Simulation summary

| crystal | symmetry | system | functional | remark | result | experiment |
|---|---|---|---|---|---|---|
| kesterite Cu2ZnGeSe4 | - | -3% [110] uniaxial strain | PET-MAD-S 1.6 (machine-learned potential) | - | mean atomic volume 21.6 Å3/atom | unstrained Cu2ZnGeSe4 (I-42m): volume = 21.73 Å³/atom (diffraction) |
| ordered Hf0.25Zr0.75O2 | I-42m | +1.6% (110) biaxial strain | PBEsol | - | harmonic mean of the directional hole effective masses 1.335 m_e | - |
| molybdenum vanadium nitride MoVN2 | P4/mmm | lattice parameters set to ZrVN2 values | LDA | doubtful | net spin moment 0.17 Bohr magnetons per atom | - |
| ZrMoSe2Te2 | P3m1 | on the lattice of WMoSe2Te2 | PBE+D3(BJ) | - | mean nearest-neighbor separation 2.655 Å; average distance from the Zr site to its 6 nearest neighbors 2.773 Å | - |
| LaZn5 intermetallic | P6/mmm | lattice parameters set to ErZn5 values | PBE | - | mean nearest-neighbor separation 2.698 Å; average distance from the La site to its 18 nearest neighbors 3.302 Å | - |
| t-ZrO2 | - | +1.5% (001) biaxial strain | GW (G0W0 from PBEsol) | - | calculated smallest direct gap 5.412 eV | ZrO2 (tetragonal, P42/nmc): smallest direct gap = 5.87 eV (film, nanostructure, 5 nm layers in Al2O3 nanolaminate, Al2O3 absorption subtracted, optical transmission and reflection) |
| 1T-HfS2 | - | +2% [11-20] uniaxial strain | PBE+D3(BJ) | - | lowest Γ-point phonon frequency excluding acoustic modes (imaginary reported as negative) 146.5 cm⁻¹ | - |
| BaCdOS | Cmcm | - | PBEsol | without LO-TO splitting | highest-frequency Γ mode without LO–TO splitting 551 cm⁻¹ | - |